DFT results

According to r2SCAN meta-GGA, CaYPS (P4/mmm) (on the lattice of CaYAsS) has a calculated electronic band gap of 0.37 eV.

According to MS2, AuCuO₂ (R3̄m) (at a pressure of 6 GPa) has a density of electronic states g(E) within roughly 0.2 eV on either side of the Fermi level of 0.866 states/eV per atom and a mean Fermi velocity ⟨vF⟩ of 2.802 10⁵ m/s.

At the PBE+U level, Li₂MnN₂O₈ (P4bm) shows a lattice parameter a of 7.944 Å and a length of lattice vector c of 4.640 Å.

At the r2SCAN meta-GGA level, Cl₂OSr₂ (Cmmm) shows an effective mass of electrons of 0.62 m_e.

At the PET-MAD-S 1.6 (machine-learned potential) level, GeSi₆Sn (P3m1) shows a ΔHf of 0.10 eV per atom.

According to DFT (PBEsol), La₂O₃ (lanthanum oxide) (P4̄m2) has a V/N of 18.2 Å^3/atom. Experimentally, La2O3 (Ia-3) has a volume of 18.62 Å³/atom (diffraction).

At the DFT (PBEsol) level, monoclinic LaTaO4 (P21/c) (+1.5% uniaxial strain along [100]) shows a V/N of 13.6 Å^3/atom. Experimentally, unstrained LaTaO4 (P21/c) has a volume of 13.58 Å³/atom (diffraction).

At the DFT (PBE) level, TiW (Cmmm) shows a V/N of 16.2 Å^3/atom.